First-principles data

2H-SiGe | SCAN | volume: 21.3 A^3/atom
PtNiGeSi (Pm), +2% biaxial strain in the (100) plane | GGA-PBEsol | volume: 14.3 A^3/atom
M'-type YTaO4, +2% biaxial strain in the (010) plane, other dimensions held | HSE06@PBE | calculated Eg^dir: 6.245 eV; vs measured: unstrained YTaO4 (C2/c): optical gap 5.0 eV (single crystal, absorption edge from Tauc plots of polarized transmittance)
InAlBi2 (P3m1) | SevenNet-l3i5 (machine-learned potential) | second-order elastic constant C44: 8.29 GPa | Poisson's ratio νH in the Hill approximation: 0.378 | speed of sound (longitudinal, polycrystalline): 2.660 km s⁻¹ | transverse sound velocity vt of the polycrystalline aggregate: 1.178 km s⁻¹ | θD from elastic constants: 118.6 K
WMo7N8 (P-6m2), -3% uniaxial strain along [1-100], other dimensions held | GGA-PBEsol (remark: doubtful: the average over energy may be far from the value at the Fermi level itself, and can even change the other way) | density of states within about 0.4 eV of the Fermi energy: 0.378 states/eV per atom
CsYMn2O6 (P-6m2) | SevenNet-l3i5 (machine-learned potential) | volume: 13.7 A^3/atom
InGaPSb (P3m1) | DFT-LDA | density of states within about 0.2 eV of the Fermi energy: 0.164 states/eV per atom | average band velocity magnitude at EF: 3.531 10⁵ m/s
Fe9CoPd2 (P4/mmm), +0.75% biaxial strain in the (001) plane | DFT-LDA | magnetic moment: 2.13 μB/atom